Crystal	Space group	Case	Theory	Result	experimental value
Mg₂BeN₂	P2₁/c	-	r2SCAN	volume per atom 9.2 Å³/atom	-
bismuth zinc titanate (Bi₂ZnTiO₆)	P4mm	-	an optimally tuned hybrid (PBE-based, with a spin-orbit correction)	offset of the lowest direct gap above the band gap, calculated with the optimally tuned hybrid 1.04 eV	-
beryllium phosphinate (Be(H₂PO₂)₂)	I-42d	-	r2SCAN+rVV10	formation enthalpy -1.42 eV atom⁻¹	-
Cs₁₂Cr₅O₁₆F₇	R3	-	HSE06	volume per atom 24.5 Å³/atom	-
bismuth(III) telluride (Bi₂Te₃)	P-3m1	-	HSE06	calculated band gap 1.03 eV	Bi2Te3 (rhombohedral tetradymite, R-3m): band gap 0.15 eV (spectroscopy)
LiLuO2	I41/amd	-	r2SCAN	mass per unit volume 7.44 g/cm3; energy relative to the most stable decomposition products 8 meV per atom; cohesive energy E_c 6.03 eV atom⁻¹	-
CsMnVO₄	R-3m	-	r2SCAN+U	max. atomic moment 3.92 Bohr magnetons; magnetization 0.00 T; energy advantage of parallel spin alignment over the best alternative arrangement -24 meV per magnetic atom	-
Ta3I4Cl3	Pa-3	-	rev-vdW-DF2	volume per atom 28.9 Å³/atom	-
Li₂Mn(O₂)₃	R-3	-	r2SCAN+U	volume per atom 9.7 Å³/atom	-
C6H6NBr3	P21/m	-	r2SCAN+D4	formation enthalpy -0.10 eV atom⁻¹	-
Ba2SrSi3O9	P-1	-	r2SCAN	total magnetic moment per atom 0.00 Bohr magnetons per atom	-
iron(III) antimonate (FeSbO₄)	Pnc2	transition: Néel	r2SCAN+U fit to orders	mean-field Néel temperature T_N from energy mapping 301 K; θ_CW (fit to energies of magnetic configurations) -352 K; magnon bandwidth from energy mapping 33 meV; spin-wave velocity v_sw from exchange constants fitted to different magnetic orders 13.8 km s⁻¹	-